First-principles data

When CrFe2Hf (P4/mmm) ([001] axis strained by -3.6%, remaining dimensions unchanged) is calculated with LDA, the density of states within about 0.2 eV of the Fermi level is 1.138 states/eV per atom and the mean Fermi velocity is 2.010 10⁵ m/s.
We ran GGA-PBEsol on NiTi2 (Fm-3m) and found that its density is 5.353 g/cm³, its mean distance to the nearest neighbour is 2.496 Å, its lattice constant a is 5.765 Å and its mean distance from the Ni site to its 8 nearest neighbours is 2.496 Å.
We ran PET-OMAD-S (machine-learned potential) on Al2O3 (R3m) (-3% biaxial strain in the (0001) plane) (remark: without LO-TO splitting) and found that its highest zone-center phonon frequency is 989 cm⁻¹. Measurements on unstrained Al2O3 (corundum, R-3c) find a highest zone-centre phonon of 751 cm⁻¹ (ceramic, Raman backscattering).
When Al3As2InP2 (Pmm2) (+3% (010) biaxial strain) is calculated with GGA-PBE, the hole mass (harmonic mean over directions) is 0.208 m_e, the energy relative to the unstrained cell is 18.27 meV/atom and the mean in-plane stress, positive in tension is 4.038 GPa.